First-principles data

When KNaBe2F6 [C2/c] is calculated with r2SCAN shifted to the HSE06 gap, the static refractive index n(0) is 1.35, the high-frequency dielectric constant is 1.83, the 589 nm refractive index is 1.36, the Δn (long-wavelength limit) is 0.003, the refractive-index anisotropy at 589 nm is 0.003 and the Abbe number V$_d$ is 140. We ran r2SCAN shifted to the HSE06 gap on silver gallate [R3m] and found that its static refractive index n(0) is 2.23, its high-frequency dielectric constant is 4.99, its 589 nm refractive index is 2.35, its Δn (long-wavelength limit) is 0.048, its refractive-index anisotropy at 589 nm is 0.057 and its E$_{onset}$ (direct absorption, α = 1/μm) is 2.62 eV. We ran r2SCAN shifted to the HSE06 gap on SrLa4ON4 [I4/m] and found that its static refractive index n(0) is 2.69, its high-frequency dielectric constant is 7.23, its 589 nm refractive index is 2.79, its Δn (long-wavelength limit) is 0.085, its refractive-index anisotropy at 589 nm is 0.151 and its E$_{onset}$ (direct absorption, α = 1/μm) is 1.39 eV. We ran r2SCAN shifted to the HSE06 gap on β-potassium silyl and found that its static refractive index n(0) is 1.93, its high-frequency dielectric constant is 3.71, its 589 nm refractive index is 2.05, its Δn (long-wavelength limit) is 0.086, its refractive-index anisotropy at 589 nm is 0.140 and its Abbe number V$_d$ is 9.4. When C$_2$H$_8$Cl$_2$N$_4$O$_2$Zn [P$\bar{1}$] is calculated with r2SCAN+rVV10 shifted to the HSE06 gap, the static refractive index n(0) is 1.63, the high-frequency dielectric constant is 2.65, the 589 nm refractive index is 1.64, the Δn (long-wavelength limit) is 0.067, the refractive-index anisotropy at 589 nm is 0.069 and the Abbe number V$_d$ is 51. We ran r2SCAN+rVV10 shifted to the HSE06 gap on CsGaSnS$_4$ [P2$_1$/m] and found that its static refractive index n(0) is 2.12, its high-frequency dielectric constant is 4.48, its 589 nm refractive index is 2.20, its Δn (long-wavelength limit) is 0.192, its refractive-index anisotropy at 589 nm is 0.216 and its Abbe number V$_d$ is 17. When Ba$_2$LaBiO$_6$ [C2/m] is calculated with r2SCAN shifted to the HSE06 gap, the static refractive index n(0) is 2.04, the high-frequency dielectric constant is 4.14, the 589 nm refractive index is 2.09, the Δn (long-wavelength limit) is 0.024, the refractive-index anisotropy at 589 nm is 0.026 and the Abbe number V$_d$ is 24. When RhSeF [C2/m] is calculated with r2SCAN+rVV10 shifted to the HSE06 gap, the static refractive index n(0) is 2.89, the high-frequency dielectric constant is 8.34, the 589 nm refractive index is 3.38, the Δn (long-wavelength limit) is 0.613, the refractive-index anisotropy at 589 nm is 0.965 and the E$_{onset}$ (direct absorption, α = 1/μm) is 2.06 eV. When C18H17BrO2S [P-1] is calculated with r2SCAN+rVV10 shifted to the HSE06 gap, the static refractive index n(0) is 1.81, the high-frequency dielectric constant is 3.29, the 589 nm refractive index is 1.86, the Δn (long-wavelength limit) is 0.240, the refractive-index anisotropy at 589 nm is 0.271 and the Abbe number V$_d$ is 22. When RbMoH2Cl8 [P-1] is calculated with r2SCAN+U+rVV10 shifted to the HSE06 gap, the static refractive index n(0) is 2.01, the high-frequency dielectric constant is 4.03, the 589 nm refractive index is 2.31, the Δn (long-wavelength limit) is 0.076, the refractive-index anisotropy at 589 nm is 0.291 and the E$_{onset}$ (direct absorption, α = 1/μm) is 1.47 eV. When KScS$_2$ [P6$_3$/mmc] is calculated with r2SCAN shifted to the HSE06 gap, the static refractive index n(0) is 2.25, the high-frequency dielectric constant is 5.05, the 589 nm refractive index is 2.37, the Δn (long-wavelength limit) is 0.136, the refractive-index anisotropy at 589 nm is 0.181 and the Abbe number V$_d$ is 13. We ran r2SCAN shifted to the HSE06 gap on RTP [Pna2$_1$] and found that its static refractive index n(0) is 1.82, its high-frequency dielectric constant is 3.30, its 589 nm refractive index is 1.86, its Δn (long-wavelength limit) is 0.073, its refractive-index anisotropy at 589 nm is 0.084 and its Abbe number V$_d$ is 27. Measurements on it find a refractive index of 1.9029 (single crystal, at 577 nm, greatest principal value, 298 K) and a size of the birefringence of 0.0884 (at 1064 nm).